First-principles data

Crystal & Space group & Case & lab value & Theory & Remark & Result \\
\hline
L21 TiCo2Ge & - & (110) biaxial strain, ε = -1% & - & r2SCAN & - & lowest optical phonon at the zone centre (negative if imaginary) 216.1 cm⁻¹ \\
tetragonal MgIr2Ga & P4/mmm, tetragonal & - & - & AM05 & - & density of states within about 0.2 eV of the Fermi level 0.307 states/eV per atom; mean Fermi velocity 8.023 10⁵ m/s \\
monoclinic ordered Zn0.25Cd0.75S0.5Se0.5 & Cm, monoclinic & - & - & rev-vdW-DF2 & - & energy of mixing from Cd2SSe and Zn2SSe in the Cm structure 14.66 meV/atom \\
Si2Sb2TeSe5 & P1 & - & - & rVV10 & - & mean electron effective mass 0.12 electron masses \\
Rb2LaBiS4 & P2/m & at 4 GPa & - & HSE06 & - & calculated smallest direct gap 2.982 eV \\
rhombohedral La2SH4 & R-3m, rhombohedral & - & - & PBEsol & - & bulk modulus 79 GPa \\
LiLuOS & P4/nmm & - & - & r²SCAN+rVV10 & - & calculated band gap 3.39 eV \\
tetragonal CsNaO & P4/nmm, tetragonal & - & - & SevenNet-l3i5+D3(BJ) (machine-learned potential) & - & lowest optical phonon at the zone centre (negative if imaginary) 31.98 cm⁻¹ \\
rhombohedral Ge3Si11 & R3m, rhombohedral & +0.8% strain applied along the [1-100] axis & - & r2SCAN & - & lowest optical phonon at the zone centre (negative if imaginary) 55.82 cm⁻¹ \\
rhombohedral ordered Ba0.5Ca0.5F & R-3m, rhombohedral & -0.8% strain applied along the [11-20] axis & - & r2SCAN & - & calculated band gap 0.00 eV \\
trigonal K3HF2 & P-3m1, trigonal & - & - & PET-MAD-S 1.6 (machine-learned potential) & - & bulk modulus 25 GPa \\
monoclinic KMgCuS2 & P2/c, monoclinic & shear strain of +1.5% between the [001] and [010] directions & - & HSE06+BSE & - & refractive index at 589 nm with excitons 2.268 \\
hexagonal ScZrN & P-6m2, hexagonal & - & - & PBEsol & - & volume 15.5 Å³ per atom \\
rhombohedral NbMoCN & R3m, rhombohedral & pressure: 2.5 GPa & - & r2SCAN & - & lattice constant a 3.123 Å; lattice constant c 15.24 Å; density 8.317 g/cm³; mean distance to the nearest neighbour 2.136 Å; shortest distance from C to its first shell of neighbours 2.076 Å; longest distance from C to its first shell of neighbours 2.185 Å \\
tetragonal BeZnTe2 & P-4m2, tetragonal & - & - & HSE06 & doubtful: it includes the strain energy of another functional's geometry & formation energy -0.53 eV per atom \\
cubic LiCaZrAu & F-43m, cubic & - & - & AM05+SOC & - & calculated band gap 0.00 eV \\
3R-MoSe2 & R3m, rhombohedral & (0001) biaxial strain, ε = -1.2% & - & vdW-DF-cx & - & energy relative to the unstrained cell 4.058 meV/atom; mean in-plane stress, positive in tension -2.748 GPa \\
CuAlS2 & P42/m & - & - & r2SCAN & - & formation energy -0.83 eV per atom \\
tetragonal Cu2HgSnS4 & I-42m, tetragonal & (001) biaxial strain, ε = -0.75% & - & PBEsol & - & energy relative to the unstrained cell 0.537 meV/atom; mean in-plane stress, positive in tension -0.545 GPa \\
Zr2HfN & Immm & - & - & mBEEF & - & formation energy -0.98 eV per atom \\
tetragonal ZrGa2Al3 & P-4m2, tetragonal & - & - & r²SCAN+SOC & - & formation energy -0.28 eV per atom \\
IrF3 & R-3c & - & volume 12.13 Å³/atom (diffraction) & LDA & - & volume 11.1 Å³ per atom \\
InGeI2Br & Cm & - & - & PET-MAD-S 1.6 (machine-learned potential) & - & lowest optical phonon at the zone centre (negative if imaginary) -60.23 cm⁻¹ \\
monoclinic TeSe3O8 & Pm, monoclinic & - & - & rVV10 & - & calculated band gap 3.26 eV \\